DFT results

MgSc2S4 (space group P-3m1), temperature: 300
functional: r2SCAN meta-GGA
κL along the highest-κ direction at 300 K (r2SCAN, BTE): 8.51 W m⁻¹ K⁻¹
isotopically pure average lattice thermal conductivity at 300 K (r2SCAN, BTE): 7.65 W m⁻¹ K⁻¹
proportion of heat-carrying phonon scattering due to four-phonon interactions in an r2SCAN BTE calculation at 300 K: 5 %
r2SCAN BTE mean free path Λ50 at 50% thermal conductivity accumulation at 300 K: 67.3 nm

AcScO₃ (space group R3m, rhombohedral)
functional: r2SCAN+rVV10
formation energy: -3.64 eV atom⁻¹

TlCuO (space group Cmcm)
functional: r2SCAN meta-GGA
atomic volume: 19.0 Å3/atom

RbBiF₄ (space group Cmc2₁, orthorhombic)
functional: r2SCAN meta-GGA
formation energy: -2.72 eV atom⁻¹

Lu2WO3F6 (space group P3c1)
functional: r2SCAN meta-GGA
net magnetization: 0.00 μ_B/atom

BN (boron nitride) (space group R3m, rhombohedral)
functional: GGA-PBE
atomic volume: 11.8 Å3/atom
experiment: BN (F-43m): volume 5.91 Å³/atom (diffraction)

ScTiNi2P2 (space group P21/m)
functional: r2SCAN meta-GGA
calculated density: 5.76 g/cm³
ΔE vs. competing phases: 19 meV per atom
atomisation energy per atom: 5.32 eV atom⁻¹
density of states at the Fermi level: 0.38 per eV per atom

SiTe₂ (silicon ditelluride) (space group I-42d, tetragonal)
functional: r2SCAN+rVV10
net magnetization: 0.00 μ_B/atom

Nb₅Se₄ (space group I4/m, tetragonal)
functional: r2SCAN meta-GGA
calculated density: 7.60 g/cm³
ΔE vs. competing phases: 12 meV per atom
atomisation energy per atom: 5.50 eV atom⁻¹
density of states at the Fermi level: 0.53 per eV per atom

BaAg2Au2Sb2 (space group R-3m)
functional: r2SCAN meta-GGA
calculated density: 9.57 g/cm³
atomisation energy per atom: 3.16 eV atom⁻¹
density of states at the Fermi level: 0.156 per eV per atom

Hg₃Ga₂Te₅Br₂ (space group C2, monoclinic)
functional: r2SCAN+rVV10
formation energy: -0.38 eV atom⁻¹

RhPdSi (space group P-62m, hexagonal)
functional: r2SCAN meta-GGA
net magnetization: 0.00 μ_B/atom